TiCrCN (space group Pm, monoclinic)
functional: LAK
magnetic moment per atom: 0.0 μ_B/atom

Ti2NiMnO6 (space group R3, rhombohedral)
functional: PBE
remark: not the ground state
magnetic moment per atom: 0.7 μ_B/atom

NiFe5 (space group Cmmm, orthorhombic), uniaxial strain ε = -1% along [100]
functional: PBEsol
magnetic moment per atom: 1.9 μ_B/atom

VHf3S8 (space group P2/m, monoclinic), [010] axis strained by +2%, remaining dimensions unchanged
functional: PBE+D3(BJ)
magnetic moment per atom: 0.1 μ_B/atom

ZrMo3Fe3Si6 (space group Cmm2)
functional: AM05
remark: not the ground state
magnetic moment per atom: 0.5 μ_B/atom

FeMnSe2 (space group P-4m2, tetragonal)
functional: LDA
magnetic moment per atom: 0.4 μ_B/atom

ordered Co2Sn0.5Ge0.5 (space group P-6m2, hexagonal)
functional: PBEsol
magnetic moment per atom: 0.3 μ_B/atom

CrLaGe3 (space group P6_3/mmc, hexagonal)
functional: LDA
magnetic moment per atom: 0.3 μ_B/atom
measured: saturation moment per atom = 0.25 μB (hexagonal)

FeCuSe2 (space group P3m1, trigonal), (0001) plane strained biaxially by +1.5%, remaining dimensions unchanged
functional: PBEsol
magnetic moment per atom: 1.0 μ_B/atom

MnSeTe (space group P2_1/c, monoclinic), uniaxial strain ε = +2.4% along [001]
functional: PBE
magnetic moment per atom: 0.3 μ_B/atom

NbFeBa2O6 (space group P4/mmm, tetragonal)
functional: SCAN
remark: not the ground state
magnetic moment per atom: 0.5 μ_B/atom

Sn4CoMn (space group I422, tetragonal), (110) plane strained biaxially by +2.25%, remaining dimensions unchanged
functional: PBE
remark: doubtful
magnetic moment per atom: 0.0 μ_B/atom

Mn6O5F7 (space group C2, monoclinic)
functional: PBE+U
magnetic moment per atom: 1.4 μ_B/atom

SrPbRu2O6 (space group Fm-3m)
functional: PBEsol+U
remark: doubtful
magnetic moment per atom: 0.3 μ_B/atom

VTi3O6 (space group R3, rhombohedral), uniaxial strain ε = +0.75% along [11-20]
functional: PBEsol
magnetic moment per atom: 0.1 μ_B/atom

Mn2SiTeO7 (space group Cm, monoclinic)
functional: RPBE
magnetic moment per atom: 0.7 μ_B/atom

L12 Fe3Pt (space group Pm-3m), at 9 GPa
functional: PBE
remark: doubtful
magnetic moment per atom: 2.1 μ_B/atom
measured: Fe3Pt (Cu3Au type, Pm-3m) at ambient pressure: saturation moment per atom = 2.24 μB (0 K, ordered state)

NdZn2Si2 (space group I4/mmm), on the lattice of NdNi2Si2
functional: PBEsol
magnetic moment per atom: 0.7 μ_B/atom

Cd2Mn2O7 (space group Fd-3m)
functional: PBEsol
magnetic moment per atom: 0.4 μ_B/atom

Pb2TiRuO6 (space group Pmm2), -1.6% biaxial strain in the (001) plane
functional: PBE
magnetic moment per atom: 0.1 μ_B/atom

TiCdPr2O6 (space group Fm-3m, cubic), in the unit cell of Pr2CoTiO6
functional: PBEsol+U
remark: doubtful: the run may have ended in a false, metastable or unconverged electronic or spin state
magnetic moment per atom: 0.2 μ_B/atom

SnVHf4S12, 2D form
functional: PBEsol
magnetic moment per atom: 0.1 μ_B/atom

MnS2 (space group Pa-3), spins alternating (001) planes
functional: PBEsol
magnetic moment per atom: 0.0 μ_B/atom

Ni3Pt2Fe5 (space group P4/mmm, tetragonal), biaxial ε_∥ = +0.5%, (001) plane
functional: WC
magnetic moment per atom: 1.6 μ_B/atom

Ni6CoMn (space group Pmm2, orthorhombic)
functional: LDA
magnetic moment per atom: 1.0 μ_B/atom

alpha-Fe
functional: revPBE
magnetic moment per atom: 2.2 μ_B/atom
measured: saturation moment per atom = 2.2 μB (bcc)

VTaO4 (space group Cmc21)
functional: PBEsol
magnetic moment per atom: 0.3 μ_B/atom

MnFe2Co4Ni5 (space group Pmmm), at 4 GPa
functional: AM05
magnetic moment per atom: 1.3 μ_B/atom

Mn4NaF13 (space group I-4, tetragonal)
functional: PBE+U
magnetic moment per atom: 0.9 μ_B/atom

NiAs-type CrSb (space group P63/mmc)
functional: PBEsol
magnetic moment per atom: 1.3 μ_B/atom

MnZnSb2O7 (space group C2), +1.6% uniaxial strain along [010]
functional: PBEsol+U
magnetic moment per atom: 0.5 μ_B/atom

NiPS3 (space group C2/m, monoclinic), biaxial ε_∥ = -1%, (001) plane
functional: LDA
magnetic moment per atom: 0.0 μ_B/atom